We ran PBE on In4P3N (P-43m) (-1.6% biaxial strain in the (001) plane) and found that its mass per unit volume is 5.073 g/cm3, its average nearest-neighbor distance is 2.369 Å, its shortest In–neighbor distance in the first coordination shell is 2.263 Å, its longest center-to-vertex distance in the In coordination polyhedron is 2.547 Å and its lattice strain perpendicular to the (001) planes is 1.743 %.
We ran PBE on YInN2 (R-3m) and found that its mass per unit volume is 6.942 g/cm3, its average nearest-neighbor distance is 2.403 Å, its lattice parameter a is 3.445 Å, its c-axis lattice parameter is 16.18 Å and its avg. NN distance at the Y site (6 neighbors) is 2.403 Å.
We ran r2SCAN+D3(BJ) on AlB3Sb4 (Pmm2) and found that its mass per unit volume is 4.471 g/cm3, its average nearest-neighbor distance is 2.208 Å, its lattice parameter a is 3.858 Å, its unit-cell parameter b is 7.685 Å, its c-axis lattice parameter is 6.846 Å and its mean distance between the Sb site and its first-shell neighbors is 2.208 Å.
We ran r2SCAN on FeB-type LaCu and found that its mass per unit volume is 6.831 g/cm3, its average nearest-neighbor distance is 2.777 Å, its lattice parameter a is 7.607 Å, its unit-cell parameter b is 4.631 Å, its c-axis lattice parameter is 5.588 Å and its avg. NN distance at the Cu site (2 neighbors) is 2.619 Å.
We ran PBEsol on caesium hexafluorozirconate (P-3m1) and found that its mass per unit volume is 4.500 g/cm3, its lattice parameter a is 6.345 Å and its c-axis lattice parameter is 4.984 Å. In experiments on Cs2ZrF6 (P-3m1), a = 6.41, c = 5.01 Å (diffraction).
When barium zirconium trisulfide (P63/mmc) is calculated with PBEsol, the mass per unit volume is 4.434 g/cm3, the average nearest-neighbor distance is 2.709 Å, the lattice parameter a is 6.762 Å, the c-axis lattice parameter is 6.142 Å and the avg. NN distance at the Zr site (6 neighbors) is 2.540 Å.
When niobium hemicarbide (Fd-3m) is calculated with PBE, the mass per unit volume is 7.696 g/cm3, the average nearest-neighbor distance is 2.186 Å, the lattice parameter a is 8.806 Å and the avg. NN distance at the Nb site (3 neighbors) is 2.186 Å. As measured, Nb2C (β, hexagonal) has a density of 7.85 g/cm³ (X-ray density).
We ran PBE on CdMnTe2 (R3m) (remark: not the ground state) and found that its mass per unit volume is 5.197 g/cm3, its average nearest-neighbor distance is 2.764 Å, its lattice parameter a is 4.586 Å, its c-axis lattice parameter is 22.23 Å and its minimum distance from Cd to any other atom is 2.842 Å.
When L12 TaCo3 (Pm-3m) is calculated with PBE, the mass per unit volume is 12.38 g/cm3, the average nearest-neighbor distance is 2.569 Å, the lattice parameter a is 3.633 Å and the avg. NN distance at the Co site (12 neighbors) is 2.569 Å. In experiments on it, the density is 12.25 g/cm³ (α, Cu3Au type, X-ray density, metastable phase, X-ray diffraction) and a = 3.647 Å (α, Cu3Au type, metastable phase, X-ray diffraction).
We ran PBEsol on YNbO4 (P4/nbm) and found that its mass per unit volume is 5.711 g/cm3, its average nearest-neighbor distance is 1.960 Å, its lattice parameter a is 5.315 Å, its c-axis lattice parameter is 5.060 Å and its minimum distance from Nb to any other atom is 1.885 Å. Experiment gives YNbO4 (C2/c) a density of 5.52 g/cm³.
We ran r2SCAN on K2PbCuI6 (Fm-3m) and found that its mass per unit volume is 4.508 g/cm3, its average nearest-neighbor distance is 3.097 Å, its lattice parameter a is 11.78 Å and its avg. NN distance at the I site (2 neighbors) is 2.946 Å.
When RuIrNi2Al5 (Pmm2) is calculated with PBEsol, the mass per unit volume is 6.429 g/cm3, the average nearest-neighbor distance is 2.451 Å, the lattice parameter a is 4.121 Å, the unit-cell parameter b is 4.274 Å, the c-axis lattice parameter is 7.999 Å and the mean distance between the Ni site and its first-shell neighbors is 2.494 Å.
When HfSiO4 (F-43m) is calculated with PBE, the mass per unit volume is 3.206 g/cm3, the average nearest-neighbor distance is 1.684 Å, the lattice parameter a is 8.245 Å and the avg. NN distance at the Hf site (4 neighbors) is 1.937 Å. Experimentally, HfSiO4 (tetragonal, I41/amd) has a density of 7 g/cm³ (298 K).
When SrCdF4 (P4/mmm) is calculated with PBEsol, the mass per unit volume is 5.301 g/cm3, the average nearest-neighbor distance is 2.383 Å, the lattice parameter a is 3.932 Å, the c-axis lattice parameter is 5.593 Å and the avg. NN distance at the Cd site (8 neighbors) is 2.369 Å.
We ran PBEsol on RuCd2Al (Pm) and found that its mass per unit volume is 7.894 g/cm3, its average nearest-neighbor distance is 2.609 Å, its lattice parameter a is 7.002 Å, its unit-cell parameter b is 3.027 Å, its c-axis lattice parameter is 7.027 Å and its β (conventional cell) is 94.59 degrees.
We ran PBE on CdHfO3 (R32) and found that its mass per unit volume is 8.324 g/cm3, its average nearest-neighbor distance is 2.123 Å, its lattice parameter a is 5.628 Å, its c-axis lattice parameter is 14.79 Å and its avg. NN distance at the Hf site (6 neighbors) is 2.109 Å.
When MoVW2Se8 (P2/m) is calculated with rev-vdW-DF2, the mass per unit volume is 7.804 g/cm3, the average nearest-neighbor distance is 2.530 Å, the lattice parameter a is 5.736 Å, the unit-cell parameter b is 3.310 Å, the c-axis lattice parameter is 12.85 Å and the β (conventional cell) is 90.06 degrees.
When CdZnSe2 (P3m1) is calculated with PBE, the mass per unit volume is 5.230 g/cm3, the average nearest-neighbor distance is 2.538 Å, the lattice parameter a is 4.207 Å, the c-axis lattice parameter is 6.955 Å and the avg. NN distance at the Se site (4 neighbors) is 2.590 Å.
When CdZnTe2 (P-4m2) is calculated with LDA, the mass per unit volume is 6.090 g/cm3, the average nearest-neighbor distance is 2.643 Å, the lattice parameter a is 4.357 Å, the c-axis lattice parameter is 6.220 Å and the avg. NN distance at the Te site (4 neighbors) is 2.678 Å.
When nickel (ferromagnetic (111) planes stacked antiferromagnetically) is calculated with PBE, the mass per unit volume is 8.994 g/cm3 and the average nearest-neighbor distance is 2.481 Å. In the lab, Ni (fcc, Fm-3m) shows a density of 8.9 g/cm³ (298 K).
When C (Fd-3m) (+3% biaxial strain in the (001) plane) is calculated with PBEsol, the mass per unit volume is 3.377 g/cm3, the average nearest-neighbor distance is 1.566 Å, the shortest C–neighbor distance in the first coordination shell is 1.566 Å, the longest center-to-vertex distance in the C coordination polyhedron is 1.566 Å and the lattice strain perpendicular to the (001) planes is -0.765 %. Measurements on unstrained C (diamond, Fd-3m) find a density of 3.516 g/cm³ (293 K, X-ray).
We ran PBEsol on La2PdCoSi4 (Amm2) and found that its mass per unit volume is 6.282 g/cm3, its average nearest-neighbor distance is 2.520 Å, its lattice parameter a is 6.515 Å, its unit-cell parameter b is 3.927 Å, its c-axis lattice parameter is 11.48 Å and its avg. NN distance at the Co site (6 neighbors) is 2.338 Å.
When CsCl-type InRh (Pm-3m) is calculated with PBE, the mass per unit volume is 10.65 g/cm3, the average nearest-neighbor distance is 2.804 Å, the lattice parameter a is 3.238 Å and the avg. NN distance at the In site (8 neighbors) is 2.804 Å. Measurements on it find a = 3.2 Å (CsCl type (B2)).
When Sc3AlO6 (R3) is calculated with PBEsol, the mass per unit volume is 3.987 g/cm3, the average nearest-neighbor distance is 1.972 Å, the lattice parameter a is 5.193 Å, the c-axis lattice parameter is 13.79 Å and the avg. NN distance at the Sc site (6 neighbors) is 2.120 Å.
We ran PBEsol on cotunnite-type calcium dihydride and found that its mass per unit volume is 2.043 g/cm3, its average nearest-neighbor distance is 2.267 Å, its lattice parameter a is 5.806 Å, its unit-cell parameter b is 3.530 Å, its c-axis lattice parameter is 6.678 Å and its avg. NN distance at the Ca site (9 neighbors) is 2.372 Å. Experiment gives it a density of 1.9 g/cm³ (298 K) and a = 5.97, b = 3.602, c = 6.834 Å (150 K, diffraction, on the paper's own axes).
When Fe4Co3Pd (Cmmm) is calculated with PBE, the mass per unit volume is 8.672 g/cm3, the average nearest-neighbor distance is 2.474 Å, the lattice parameter a is 5.843 Å, the unit-cell parameter b is 11.52 Å, the c-axis lattice parameter is 2.881 Å and the avg. NN distance at the Pd site (14 neighbors) is 2.722 Å.
When InP (P4/mmm) is calculated with r2SCAN, the mass per unit volume is 5.599 g/cm3, the average nearest-neighbor distance is 2.753 Å, the lattice parameter a is 2.802 Å, the c-axis lattice parameter is 5.506 Å and the avg. NN distance at the P site (6 neighbors) is 2.786 Å. In the lab, InP (cubic, F-43m) shows a density of 4.81 g/cm³ (300 K).
When LiBeBi (P63/mmc) is calculated with PBE, the mass per unit volume is 5.878 g/cm3, the average nearest-neighbor distance is 2.692 Å, the lattice parameter a is 4.232 Å, the c-axis lattice parameter is 8.195 Å and the avg. NN distance at the Bi site (3 neighbors) is 2.443 Å.
We ran PBE+D3(BJ) on ScB7N8 (Cm) and found that its mass per unit volume is 2.567 g/cm3, its average nearest-neighbor distance is 1.478 Å, its lattice parameter a is 14.66 Å, its unit-cell parameter b is 2.569 Å, its c-axis lattice parameter is 8.657 Å and its β (conventional cell) is 112.5 degrees.
We ran PBE+D3(BJ) on NbPt2Se6 (C2/m) and found that its mass per unit volume is 8.315 g/cm3, its average nearest-neighbor distance is 2.543 Å, its lattice parameter a is 12.78 Å, its unit-cell parameter b is 3.659 Å, its c-axis lattice parameter is 8.386 Å and its β (conventional cell) is 102.9 degrees.
We ran PBEsol on PbGa2H2 (P-3m1) and found that its mass per unit volume is 7.713 g/cm3, its lattice parameter a is 4.383 Å, its c-axis lattice parameter is 4.511 Å and its avg. NN distance at the Pb site (6 neighbors) is 2.556 Å.
We ran PBEsol on cuprite red copper oxide ([110] axis strained uniaxially by +2%) and found that its mass per unit volume is 6.198 g/cm3, its average nearest-neighbor distance is 1.840 Å, its shortest O–neighbor distance in the first coordination shell is 1.839 Å, its longest center-to-vertex distance in the O coordination polyhedron is 1.841 Å and its ⟨ε_⊥⟩ is -0.998 %. Measurements on unstrained Cu2O (cuprite, Pn-3m) find a density of 6.14 g/cm³ (from specific gravity).